DFT results

Q: What does PBE+D3(BJ) give for an isolated sheet of gallium monoselenide (GaSe)?
A: The VBM depth below vacuum is 5.83 eV.

Q: What does GGA-PBEsol give for Ge2HfTiO6 in #107 (under 6 GPa)?
A: The electron effective mass m* is 0.44 mₑ.

Q: What does PET-MAD-S 1.6 (machine-learned potential) give for ZnCd4Mg2Se7 in #160?
A: The mean atomic volume is 27.2 Å3/atom.

Task: estimate the r²SCAN result for Si4GeCSn2 in #8 (under biaxial strain of +0.75% in the (001) plane).
Answer: unit-cell parameter a 14.58 Å, cell parameter along the b axis 3.897 Å, cell length c 6.705 Å, density ρ 4.286 g/cm³, mean distance to the closest neighbouring atom 2.213 Å and minimum first-shell coordination distance d_min of C 1.936 Å

Task: estimate the GGA-PBEsol result for NbTaC2 in #187.
Answer: formation energy -0.23 eV atom⁻¹

Q: What does GGA-PBE give for GeWO5 in #107 (under 4 GPa)?
A: The volumetric change is -2.975 %.

Task: estimate the PET-MAD-S 1.6 (machine-learned potential) result for SnSiGe2 in Pm (Pm order with 44% unlike pairs).
Answer: mean atomic volume 24.9 Å3/atom

Q: What does r²SCAN give for Ge7Sn in #146?
A: The average DOS within approximately ±0.2 eV of the Fermi level is 0.188 states/eV per atom.

Task: estimate the PET-OMat-S (machine-learned potential) result for Al4In4Sb5As3 in P3m1.
Answer: mean atomic volume 30.7 Å3/atom

Task: estimate the GGA-PBE result for 4H-ZnS in P63mc (+1.5% biaxial strain in the (0001) plane).
Answer: electron effective mass m* 0.17 mₑ
Experimentally, unstrained ZnS (phase not stated) has an electron mass of 0.28 m_e (300 K).

Q: What does PET-MAD-S 1.6 (machine-learned potential) give for W3Ta4ZrC8 in #160?
A: The minimum optical phonon frequency ω_min at the Γ point (imaginary modes negative) is 50.73 cm-1.

Task: estimate the rigid-ion Morse (force field) result for Ni4SiGeO8 in F-43m (-4.5% biaxial strain in the (001) plane).
Answer: E(ε) − E(0) 45.65 meV/atom and average in-plane stress (tensile positive) -18.14 GPa

Task: estimate the GGA-PBEsol result for TlGaSeTe in P42/mcm.
Answer: ΔE vs. Fmmm order 3.217 meV/atom

Q: What does DFT-LDA give for Al3Ni2 in R-3m?
A: The average DOS within approximately ±0.2 eV of the Fermi level is 0.622 states/eV per atom.

Q: What does rev-vdW-DF2 give for Mo3WTe8 in #6 (under biaxial strain of +3% in the (001) plane)?
A: The average DOS within approximately ±0.4 eV of the Fermi level is 0.381 states/eV per atom.

Q: What does optB88-vdW give for Ga2Cr3Nb3 in #25 (remark: doubtful: it includes the strain energy of another functional's geometry)?
A: The formation energy is 0.00 eV atom⁻¹.

Q: What does GGA-PBEsol give for MoW3O12 in #123 (uniaxial strain ε = -2% along [001])?
A: The mean atomic volume is 13.5 Å3/atom.

Task: estimate the r²SCAN result for Ti2N2O in #36.
Answer: mean atomic volume 16.4 Å3/atom

Task: estimate the PET-MAD-S 1.6 (machine-learned potential) result for MgAgZn2 in Fm-3m (at 12 GPa).
Answer: minimum optical phonon frequency ω_min at the Γ point (imaginary modes negative) 154.3 cm-1

Q: What does r²SCAN give for YAu4In in F-43m (remark: doubtful)?
A: The average DOS within approximately ±0.2 eV of the Fermi level is 0.108 states/eV per atom.

Q: What does PET-OMat-S+D3(BJ) (machine-learned potential) give for MoWS2Se2 in #156 (under biaxial strain of -2% in the (0001) plane)?
A: The minimum optical phonon frequency ω_min at the Γ point (imaginary modes negative) is 15.88 cm-1.

Q: What does GFN1-xTB (tight binding) give for InGa5As6 in Pmm2 (+2.25% shear strain between [001] and [100])?
A: The E(ε) − E(0) is 1.235 meV/atom and the σ_shear is 0.745 GPa.

Task: estimate the optB88-vdW result for SrAl2TiO6 in R32 (at 12 GPa).
Answer: calculated minimum direct band gap 1.962 eV

Task: estimate the GGA-PBE result for FeNiB2 in I-4m2 (+3.6% biaxial strain in the (100) plane).
Answer: mean atomic volume 8.3 Å3/atom

Task: estimate the HSE result for wurtzite gallium monoarsenide (with the lattice vectors of AlAs).
Answer: calculated minimum direct band gap 1.055 eV
Experimentally, unstrained GaAs (sphalerite, F-43m) has a band gap of 1.42 eV (298 K).

Task: estimate the GGA-PBEsol result for AlInN2 in #8.
Answer: bulk modulus K 164 GPa

Task: estimate the HSE06@PBE result for HfGe4SiN8 in #12 (uniaxial strain ∥ [001]: -2.25%, transverse dimensions constant).
Answer: calculated minimum direct band gap 2.297 eV

Q: What does r²SCAN give for Cd5S2Se2Te in #119?
A: The electron effective mass m* is 0.11 mₑ.

Task: estimate the SCAN result for WReO6 in P4/mmm (on the lattice of WMoO6).
Answer: average DOS within approximately ±0.2 eV of the Fermi level 0.164 states/eV per atom

Task: estimate the GGA-PBE result for TaGe in #216.
Answer: mean atomic volume 25.1 Å3/atom

Task: estimate the PBE+D3(BJ) result for orthorhombic SiS2 in Ibam (remark: without LO-TO splitting).
Answer: highest optical phonon frequency at Γ 612 cm-1
Experiment gives it a highest zone-centre phonon of 630 cm⁻¹ (bulk chain structure of edge-sharing tetrahedra, Raman).

Q: What does DFT-LDA give for hcp elemental cadmium (under 4 GPa)?
A: The mean atomic volume is 19.4 Å3/atom.
Experiment gives Cd (P63/mmc) at ambient pressure a volume of 21.59 Å³/atom (diffraction).